Computed values

[DFT (PBEsol)] B2Pd3 (R-3c, rhombohedral): ρ_ph(300 K) in the ab plane = 17.31 μΩ cm, phonon contribution to the c-axis resistivity at room temperature = 17.02 μΩ cm, total EPC strength λ = 0.302, 300 K electron mean free path = 12.46 nm
[r2SCAN meta-GGA] Al2CaGaPt (I4mm, tetragonal): ρ_ph(300 K) in the ab plane = 12.63 μΩ cm, phonon contribution to the c-axis resistivity at room temperature = 11.39 μΩ cm, total EPC strength λ = 0.383, 300 K electron mean free path = 10.55 nm
[DFT (PBEsol)] ordered NiGa0.5Al0.5 (P63/mmc, hexagonal): ρ_ph(300 K) in the ab plane = 5.725 μΩ cm, phonon contribution to the c-axis resistivity at room temperature = 10.45 μΩ cm, total EPC strength λ = 0.215, 300 K electron mean free path = 13.83 nm
[r2SCAN meta-GGA] TaAu3Zn2 (P4/mmm): ρ_ph(300 K) in the ab plane = 10.19 μΩ cm, phonon contribution to the c-axis resistivity at room temperature = 19.85 μΩ cm, total EPC strength λ = 0.444, 300 K electron mean free path = 8.914 nm
[r2SCAN meta-GGA] Sc2Se (P-3m1, trigonal): ρ_ph(300 K) in the ab plane = 81.83 μΩ cm, phonon contribution to the c-axis resistivity at room temperature = 71.57 μΩ cm, total EPC strength λ = 0.456, 300 K electron mean free path = 2.315 nm
[r2SCAN meta-GGA] ZrVNb2N4 (P3m1): ρ_ph(300 K) in the ab plane = 28.89 μΩ cm, phonon contribution to the c-axis resistivity at room temperature = 225.8 μΩ cm, total EPC strength λ = 0.263, 300 K electron mean free path = 7.838 nm
[r2SCAN meta-GGA] Ca2Cu3Si (R-3m), on the lattice of Ca2Ir3Si: ρ_ph(300 K) in the ab plane = 22.96 μΩ cm, phonon contribution to the c-axis resistivity at room temperature = 15.34 μΩ cm, total EPC strength λ = 0.394, 300 K electron mean free path = 7.852 nm
[DFT (PBEsol)] MgSc2Ir (P4/mmm), on the lattice of MgSc2Ni (remark: doubtful): ρ_ph(300 K) in the ab plane = 41.06 μΩ cm, phonon contribution to the c-axis resistivity at room temperature = 94.32 μΩ cm, total EPC strength λ = 0.761, 300 K electron mean free path = 4.091 nm
[r2SCAN meta-GGA] ZrAs (R3m) (remark: doubtful): ρ_ph(300 K) in the ab plane = 45.06 μΩ cm, phonon contribution to the c-axis resistivity at room temperature = 92.21 μΩ cm, total EPC strength λ = 0.137, 300 K electron mean free path = 10.33 nm; vs expt.: ZrAs (P63/mmc): resistivity 393 μΩ cm (powder, 300 K, four-lead)
[r2SCAN meta-GGA] InMg3Pd3 (R-3m, rhombohedral): ρ_ph(300 K) in the ab plane = 13.75 μΩ cm, phonon contribution to the c-axis resistivity at room temperature = 11.63 μΩ cm, total EPC strength λ = 0.381, 300 K electron mean free path = 11.93 nm
[r2SCAN meta-GGA] AgAs2BaZn (I-4m2, tetragonal), using the BaCuZnAs2 cell parameters: ρ_ph(300 K) in the ab plane = 47.60 μΩ cm, phonon contribution to the c-axis resistivity at room temperature = 60.55 μΩ cm, total EPC strength λ = 0.629, 300 K electron mean free path = 4.076 nm
[r2SCAN meta-GGA] NbSbTi2 (P4/mmm, tetragonal): ρ_ph(300 K) in the ab plane = 31.01 μΩ cm, phonon contribution to the c-axis resistivity at room temperature = 21.37 μΩ cm, total EPC strength λ = 0.321, 300 K electron mean free path = 5.388 nm
[DFT (PBEsol)] BInSb2 (P-4m2, tetragonal), +1.6% uniaxial strain parallel to [001] (remark: doubtful): ρ_ph(300 K) in the ab plane = 71.19 μΩ cm, phonon contribution to the c-axis resistivity at room temperature = 78.92 μΩ cm, total EPC strength λ = 0.192, 300 K electron mean free path = 11.27 nm
[r2SCAN meta-GGA] Mg2SnY3 (P-3m1, trigonal): ρ_ph(300 K) in the ab plane = 58.28 μΩ cm, phonon contribution to the c-axis resistivity at room temperature = 31.33 μΩ cm, total EPC strength λ = 0.231, 300 K electron mean free path = 6.858 nm
[DFT (PBEsol)] In2GaTe3 (P-3m1), -1% biaxial strain in the (0001) plane: ρ_ph(300 K) in the ab plane = 21.12 μΩ cm, phonon contribution to the c-axis resistivity at room temperature = 20.71 μΩ cm, total EPC strength λ = 0.613, 300 K electron mean free path = 6.465 nm
[r2SCAN meta-GGA] AlCd4GaPd2 (P-6m2, hexagonal), using the Mg4Pd2GaAl cell parameters: ρ_ph(300 K) in the ab plane = 6.225 μΩ cm, phonon contribution to the c-axis resistivity at room temperature = 18.61 μΩ cm, total EPC strength λ = 0.265, 300 K electron mean free path = 17.99 nm
[r2SCAN meta-GGA] Al3IrNiRu (P3m1, trigonal): ρ_ph(300 K) in the ab plane = 8.847 μΩ cm, phonon contribution to the c-axis resistivity at room temperature = 8.315 μΩ cm, total EPC strength λ = 0.221, 300 K electron mean free path = 29.26 nm
[DFT (PBEsol)] CuGeIn2Sr (I4mm, tetragonal), using the SrAuIn2Ge cell parameters: ρ_ph(300 K) in the ab plane = 11.52 μΩ cm, phonon contribution to the c-axis resistivity at room temperature = 43.11 μΩ cm, total EPC strength λ = 0.256, 300 K electron mean free path = 16.39 nm
[r2SCAN meta-GGA] Al3RhSc3Si2 (P-62m, hexagonal): ρ_ph(300 K) in the ab plane = 39.89 μΩ cm, phonon contribution to the c-axis resistivity at room temperature = 43.37 μΩ cm, total EPC strength λ = 0.291, 300 K electron mean free path = 8.345 nm
[r2SCAN meta-GGA] Ag2CuPt (P4mm, tetragonal): ρ_ph(300 K) in the ab plane = 3.475 μΩ cm, phonon contribution to the c-axis resistivity at room temperature = 3.965 μΩ cm, total EPC strength λ = 0.167, 300 K electron mean free path = 28.99 nm
[r2SCAN meta-GGA] Ag3In (P63/mmc, hexagonal), using the Pd3In cell parameters: ρ_ph(300 K) in the ab plane = 4.144 μΩ cm, phonon contribution to the c-axis resistivity at room temperature = 2.994 μΩ cm, total EPC strength λ = 0.219, 300 K electron mean free path = 26.66 nm
[DFT (PBEsol)] AgCu3 (I4/mmm, tetragonal): ρ_ph(300 K) in the ab plane = 2.132 μΩ cm, phonon contribution to the c-axis resistivity at room temperature = 1.979 μΩ cm, total EPC strength λ = 0.139, 300 K electron mean free path = 36.44 nm
[DFT (PBEsol)] AlB2Ru2 (P4/mbm, tetragonal) (remark: doubtful): ρ_ph(300 K) in the ab plane = 222.9 μΩ cm, phonon contribution to the c-axis resistivity at room temperature = 72.53 μΩ cm, total EPC strength λ = 1.394, 300 K electron mean free path = 1.256 nm
[DFT (PBEsol)] AlBaPdSi2 (I-4m2, tetragonal), using the CaPdAlSi2 cell parameters: ρ_ph(300 K) in the ab plane = 12.14 μΩ cm, phonon contribution to the c-axis resistivity at room temperature = 24.37 μΩ cm, total EPC strength λ = 0.218, 300 K electron mean free path = 14.91 nm